DFT results

1. rock-salt LaN [Fm-3m]: MACE-MPA-0 (machine-learned potential) atomic volume 19 Å^3/atom [experiment: volume = 18.62 Å³/atom (diffraction)]
2. IrMgSc2, (110) slab, thickness: approx. 9 Å, indexing: ordered cell, substitution: Ru for outermost Ir: HSE06 calculated band gap 0.0 eV